Crystal  Space group  System  Theory  Remark  Result  experiment
Cu1 Ni2 Pd1 Sc4  No. 166  (10-10) biaxial strain, ε = +1%  optB86b-vdW  -  density of states within about 0.2 eV of the Fermi level 0.687 states/eV per atom  -
HfNbRuCu  Pmmm  -  HSE06  -  formation energy -0.28 eV/atom  -
InAl3SbAs3  P3m1  -3% biaxial strain in the (10-10) plane  PET-OMat-S (machine-learned potential)  without LO-TO splitting  highest zone-center phonon 373 cm-1  -
α-GaN  -  -  SOGGA11  -  volume 11.4 Å³/atom  volume 11.52 Å³/atom (diffraction)
LaAlIn2O6  R-3  -  HSE06  -  formation energy -2.39 eV/atom  -
NiAuBi2  P-3m1  on the lattice of NiAuSn2  HSE06  doubtful: differences from other cells or methods may come from unequal k-meshes, smearings or other settings  lowest optical phonon at the zone centre (negative if imaginary) 105.9 cm⁻¹  -
Au2 Ba2 Sn1  No. 12  -  HSE06  -  calculated band gap 0.00 eV  -
NbNi6Ga  P4/mmm  -  MACE-MPA-0 (machine-learned potential)  -  bulk modulus 197 GPa  -